| Compound | Symmetry | System | Functional | Remark | Volume [Å^3/atom] | experiment |
|---|---|---|---|---|---|---|
| rhombohedral NiTe (nickel telluride) | R-3m | - | r2SCAN+rVV10 | - | 21.0 | NiTe (P63/mmc): volume 18.45 Å³/atom (diffraction) |
| tetragonal Nb-Ru-Mo compound Nb3Ru4Mo | P4/mmm | - | r2SCAN | - | 15.6 | - |
| hexagonal Mg-Pd-In compound Mg6PdIn2 | P-62m | - | MS1 | - | 21.3 | - |
| Y2AlSi2 | C2/m | - | r2SCAN-L | - | 20.2 | Y2AlSi2 (Immm): volume 20.17 Å³/atom (diffraction) |
| tetragonal ordered ScAl0.5Ga0.5 | P4/mmm | - | PBEsol | - | 18.4 | - |
| tetragonal W-Co compound WCo3 | I4/mmm | - | r2SCAN | doubtful | 11.5 | WCo3 (P63/mmc): volume 11.69 Å³/atom (diffraction) |
| orthorhombic Co3In2B2 (cobalt indium boride) | Cmmm | - | PBEsol | - | 11.4 | - |
| rhombohedral KLi6BiO6 (potassium lithium bismuth oxide) | R-3m | - | r2SCAN | - | 10.6 | volume 10.65 Å³/atom (293 K, diffraction) |
| orthorhombic Zr-Ni-Cu compound Zr4NiCu | Cmmm | - | MACE-MPA-0 (machine-learned potential) | - | 19.1 | - |
| cubic Li-Sc-Au-Tl compound LiScAuTl | F-43m | - | r2SCAN | - | 18.5 | - |
| CsCu2BiCl6 | R-3 | - | LDA | - | 30.5 | - |
| cubic Zr-Co-Bi compound ZrCoBi | F-43m | +2% uniaxial strain along [110] | AM05 | - | 19.4 | - |